Compound & Space group & Theory & Result & expt. \\
\hline
Sr6Ir3Zn2Cd & No. 8 & MACE-MPA-0 (machine-learned potential) & Voigt–Reuss–Hill shear modulus 10.94 GPa; Young's modulus (Voigt–Reuss–Hill average) 28.39 GPa; ω_max(Γ) of the simulation cell 203.9 cm-1; enthalpy of mixing ΔH_mix from the R3m end members Sr2IrZn and Sr2IrCd 0.107 meV/atom; Poisson's ratio (Voigt–Reuss–Hill average) 0.297; polycrystalline longitudinal sound velocity 2.634 km/s & - \\
TiMo2GaC2 & No. 194 & PET-OMAD-S (machine-learned potential) & Voigt–Reuss–Hill shear modulus 117.5 GPa; Young's modulus (Voigt–Reuss–Hill average) 297.6 GPa; elastic constant C11 356.0 GPa; elastic constant C12 129.5 GPa; elastic constant C13 153.4 GPa; elastic constant C33 323.8 GPa & - \\
Sc3GaSe4Te2 & No. 5 & PET-OMAD-S (machine-learned potential) & Voigt–Reuss–Hill shear modulus 21.06 GPa; Young's modulus (Voigt–Reuss–Hill average) 53.59 GPa; ω_max(Γ) of the simulation cell 265.2 cm-1; Poisson's ratio (Voigt–Reuss–Hill average) 0.273; polycrystalline longitudinal sound velocity 3.668 km/s; transverse wave speed c_T in a polycrystalline solid 2.051 km/s & - \\
HfPt2 & No. 63 & SevenNet-0 (machine-learned potential) & Voigt–Reuss–Hill shear modulus 27.34 GPa; Young's modulus (Voigt–Reuss–Hill average) 78.19 GPa; Poisson's ratio (Voigt–Reuss–Hill average) 0.430; polycrystalline longitudinal sound velocity 3.491 km/s; transverse wave speed c_T in a polycrystalline solid 1.223 km/s; Θ_D (elastic) 160.3 K & - \\
Ba2CaAl & No. 123 & MACE-MPA-0 (machine-learned potential) & Voigt–Reuss–Hill shear modulus 10.39 GPa; Young's modulus (Voigt–Reuss–Hill average) 25.82 GPa; elastic constant C11 32.59 GPa; elastic constant C12 7.34 GPa; elastic constant C13 13.31 GPa; elastic constant C33 19.40 GPa & - \\
SrLiBi & No. 109 & DFT (PBEsol) & Voigt–Reuss–Hill shear modulus 18.50 GPa; Young's modulus (Voigt–Reuss–Hill average) 46.12 GPa; elastic constant C11 65.15 GPa; elastic constant C12 10.16 GPa; elastic constant C13 13.46 GPa & - \\
Sc2SiGeS6 & No. 146 & MACE-MPA-0+D3(BJ) (machine-learned potential) & Voigt–Reuss–Hill shear modulus 23.47 GPa; Young's modulus (Voigt–Reuss–Hill average) 58.52 GPa; elastic constant C11 121.2 GPa; elastic constant C12 32.56 GPa; elastic constant C13 14.99 GPa; elastic constant C33 38.35 GPa & - \\
gallium arsenide (GaAs) & - & DFT (PBEsol) & Voigt–Reuss–Hill shear modulus 43.24 GPa; Young's modulus (Voigt–Reuss–Hill average) 107.5 GPa; elastic constant C11 109.7 GPa; elastic constant C12 49.57 GPa; elastic constant C44 55.18 GPa & shear modulus = 47 GPa (polycrystal, 298 K), Young's modulus = 116 GPa, C11 = 118.8 GPa (single crystal, 293 K, ultrasonic), C12 = 53.2 GPa, C44 = 59.44 GPa (single crystal, 300 K) \\
Sr2AlO4 & No. 139 & HSE06 hybrid DFT & Voigt–Reuss–Hill shear modulus 61.93 GPa; Young's modulus (Voigt–Reuss–Hill average) 158.3 GPa; elastic constant C11 181.7 GPa; elastic constant C12 82.06 GPa; elastic constant C13 81.28 GPa; elastic constant C33 223.8 GPa & - \\
Na2BaSnCl6 & R3 & DFT (PBEsol) & Voigt–Reuss–Hill shear modulus 6.58 GPa; Young's modulus (Voigt–Reuss–Hill average) 17.68 GPa; elastic constant C11 30.52 GPa; elastic constant C12 18.65 GPa; elastic constant C13 14.42 GPa & - \\
PdIn2 & No. 140 & PET-MAD-S 1.6 (machine-learned potential) & Voigt–Reuss–Hill shear modulus 20.02 GPa; Young's modulus (Voigt–Reuss–Hill average) 54.87 GPa; elastic constant C11 95.46 GPa; elastic constant C12 68.35 GPa; elastic constant C13 55.69 GPa; elastic constant C33 87.18 GPa & - \\
K2MgPbTe4 & No. 121 & DFT (PBEsol) & Voigt–Reuss–Hill shear modulus 9.46 GPa; Young's modulus (Voigt–Reuss–Hill average) 24.37 GPa; elastic constant C11 33.20 GPa; elastic constant C12 12.34 GPa; elastic constant C13 9.54 GPa; elastic constant C33 44.41 GPa & - \\
Ca2SnSeS2 & No. 5 & PET-OMAD-S (machine-learned potential) & Voigt–Reuss–Hill shear modulus 31.92 GPa; Young's modulus (Voigt–Reuss–Hill average) 80.36 GPa; ω_max(Γ) of the simulation cell 234.1 cm-1; enthalpy of mixing ΔH_mix from the Immm end members Ca2SnS3 and Ca2SnSe3 6.776 meV/atom; Poisson's ratio (Voigt–Reuss–Hill average) 0.259; polycrystalline longitudinal sound velocity 4.981 km/s & - \\
ZrCu2Ga & No. 225 & PET-OMAD-S (machine-learned potential) & Voigt–Reuss–Hill shear modulus 25.70 GPa; Young's modulus (Voigt–Reuss–Hill average) 72.24 GPa; elastic constant C11 169.8 GPa; elastic constant C12 94.36 GPa; elastic constant C13 118.2 GPa; elastic constant C33 147.1 GPa & - \\
K2HgBr3Cl & Cm & PET-OMat-S+D3(BJ) (machine-learned potential) & Voigt–Reuss–Hill shear modulus 7.82 GPa; Young's modulus (Voigt–Reuss–Hill average) 20.57 GPa; ω_max(Γ) of the simulation cell 235.6 cm-1; Poisson's ratio (Voigt–Reuss–Hill average) 0.315; polycrystalline longitudinal sound velocity 2.670 km/s; transverse wave speed c_T in a polycrystalline solid 1.389 km/s & - \\
Hf3Si5C8 & No. 156 & PET-MAD-S 1.6 (machine-learned potential) & Voigt–Reuss–Hill shear modulus 72.64 GPa; Young's modulus (Voigt–Reuss–Hill average) 191.7 GPa; elastic constant C11 332.2 GPa; elastic constant C12 90.54 GPa; elastic constant C13 94.63 GPa; elastic constant C33 367.3 GPa & - \\